Calculated properties

Calculations on monoclinic Hg3Te4Zn (space group Cm, #8) with Stillinger-Weber (force field) yield a cell volume per atom of 32 Å^3/atom. With PET-OMAD-S (machine-learned potential), we obtain for KAgBr2 (space group P-3m1) a cell volume per atom of 28 Å^3/atom. With PBEsol, we obtain for monoclinic C2Rh6S2Sc (space group Pm, #6) (+2% equibiaxial strain in (100)) a cell volume per atom of 13 Å^3/atom. With PET-OMat-S+D3(BJ) (machine-learned potential), we obtain for orthorhombic tantala (space group Cmmm, #65) (+2% equibiaxial strain in (100)) a cell volume per atom of 14 Å^3/atom. Experiment gives unstrained Ta2O5 (Pmmm) a volume of 12.73 Å³/atom (diffraction). Calculations on orthorhombic Nb6W (space group Fmmm, #69) (-1.2% axial strain in the [100] direction) with MACE-MPA-0 (machine-learned potential) yield a cell volume per atom of 18 Å^3/atom. With PBEsol, we obtain for tetragonal InN2Sc (space group P4/mmm, #123) (-1% axial strain in the [110] direction) a cell volume per atom of 12 Å^3/atom. Calculations on rhombohedral scandia (space group R3m, #160) with PBE yield a cell volume per atom of 13 Å^3/atom. Measurements on Sc2O3 (Ia-3) find a volume of 11.80 Å³/atom (diffraction). Calculations on orthorhombic Al2As2In2PSb (space group Pmm2, #25) with PET-OMat-S (machine-learned potential) yield a cell volume per atom of 27 Å^3/atom. With MACE-MPA-0 (machine-learned potential), we obtain for RbLaGe2O6 (space group P4/mmm) a cell volume per atom of 12 Å^3/atom. Calculations on orthorhombic PdPtSi2 (space group Pmn2_1, #31) (-0.8% equibiaxial strain in (001)) with PET-OMat-S (machine-learned potential) yield a cell volume per atom of 15 Å^3/atom. Calculations on monoclinic C2Ge8SiSn (space group Cm, #8) (+0.8% equibiaxial strain in (010)) with PBEsol yield a cell volume per atom of 20 Å^3/atom. Calculations on trigonal Lu2O9Sc3Y (space group P3m1, #156) (-1.5% equibiaxial strain in (0001)) with MS2 (remark: doubtful: the cell isn't fully relaxed) yield a cell volume per atom of 12 Å^3/atom.